DFT results

According to HSE06 hybrid DFT, thallium indium iodide (Tl$_3$In$_2$I$_5$) (space group C2/m, monoclinic) has a calculated minimum direct energy gap of 2.317 eV.
In the lab, CuAlTe2 (chalcopyrite, I-42d) at ambient pressure shows a band gap of 2.06 eV (300 K). According to HSE06+D3(BJ), copper aluminum telluride (CuAlTe$_2$) (space group Pm, monoclinic) (under an applied pressure of 0.5 GPa) (remark: doubtful) has a calculated minimum direct energy gap of 1.307 eV.
At the HISS+SOC level, thallium gallium aluminum antimonide (TlGa$_4$AlSb$_6$) (space group P3m1, trigonal) (remark: doubtful: the gap is so narrow that the bands may be crossed or inverted) shows a calculated minimum direct energy gap of 0.049 eV.
Experimentally, Cd0.25Zn0.75S (alloy, P63mc) has a band gap of 3.2 eV (film, optical absorption). At the HSE06 hybrid DFT level, cadmium zinc sulfide (CdZn$_3$S$_4$) (space group Amm2, orthorhombic) shows a calculated minimum direct energy gap of 2.846 eV.
At the HSE06 hybrid DFT level, Cd2ThS4 (space group Cmmm) shows a calculated minimum direct energy gap of 1.189 eV.
According to HSE06 hybrid DFT, Mg3Cd3Se2Te4 (space group P3m1) (-0.5% biaxial strain in the (0001) plane) has a calculated minimum direct energy gap of 1.724 eV.
According to r2SCANh, trigonal I3K2Rb (space group P-3m1) has a calculated minimum direct energy gap of 5.003 eV.
Experiment gives MgSe (F-43m) a band gap of 4.05 eV (zinc blende, 300 K). At the WC level, zinc-blende MgSe shows a calculated minimum direct energy gap of 2.497 eV.
Measurements on C (diamond, Fd-3m) find a smallest direct gap of 7.3 eV (Γ25'v to Γ15c). At the HSE06 hybrid DFT level, lonsdaleite (C) (space group P6$_3$/mmc, hexagonal) shows a calculated minimum direct energy gap of 6.346 eV.
In the lab, unstrained GaN (zincblende, F-43m) shows a band gap of 3.23 eV (direct, modulated photoreflectance). According to HSE06 hybrid DFT, zinc-blende GaN (space group F-43m) (-1% biaxial strain in the (110) plane) has a calculated minimum direct energy gap of 3.065 eV.
When GeO2 (P42/mnm) is measured, the band gap is 4.68 eV (rutile). According to PBEsol+D3(BJ), tetragonal GeO$_2$ has a calculated minimum direct energy gap of 1.568 eV.
According to DFT-LDA, Ca4N2HCl (space group R-3m) has a calculated minimum direct energy gap of 2.069 eV.